Computed values

[r2SCAN+rVV10] Be2F5Tl (space group R3): volume = 14.1 Å³/atom; vs observed: Be2F5Tl (P2/c): volume 14.79 Å³/atom (diffraction)
[r2SCAN meta-GGA] ScCo4Pd (space group P63mc): calculated band gap = 0.00 eV
[r2SCAN meta-GGA] wurtzite-derived N4WZn3: net moment = 0.00 μB/atom
[r2SCAN meta-GGA] As2NiZr2 (space group P63/mmc): energy of formation = -1.14 eV/atom
[r2SCAN meta-GGA] Li2RaSi2 (space group I4/mmm): density = 4.19 g/cm³, energy above competing phases = 80 meV/atom, cohesive energy = 3.06 eV/atom, states at Fermi level = 0.48 per eV per atom
[r2SCAN+rVV10] AcGaN (space group C2/m): net moment = 0.00 μB/atom
[r2SCAN meta-GGA] LaYBrCl2 (space group C2/m): density = 4.08 g/cm³, energy above competing phases = 63 meV/atom, cohesive energy = 4.44 eV/atom
[r2SCAN meta-GGA] CCuN (space group Cmc21), spin-restricted: volume = 12.6 Å³/atom
[r2SCAN meta-GGA] Heusler Co2FeSi: volume = 11.0 Å³/atom
[r2SCAN meta-GGA] Hf5MoSi4 (space group P4/m): energy of formation = -0.82 eV/atom
[r2SCAN meta-GGA] NTi9 (space group P-3m1): density = 4.66 g/cm³, cohesive energy = 5.10 eV/atom, states at Fermi level = 0.822 per eV per atom
[G0W0@r2SCAN, before the exciton] CdInAsS (space group R3m): calculated band gap by G0W0, before the exciton = 0.96 eV
[r2SCAN+U] LiFeRhO4 (space group Imma): largest atomic moment = 3.64 μB, magnetisation = 0.65 T, size of the spin polarisation at Fermi level = 100 %, lead of parallel spins over the best other order = 30.5 meV per magnetic atom
[r2SCAN+U] F7KVZr (space group Pnna): calculated least direct gap = 2.34 eV
[DFT (PBE)] AlF6Y (space group Fm-3m): energy of formation = -3.83 eV/atom
[r2SCAN meta-GGA] B2GeHfNb4 (space group I4/mcm): net moment = 0.00 μB/atom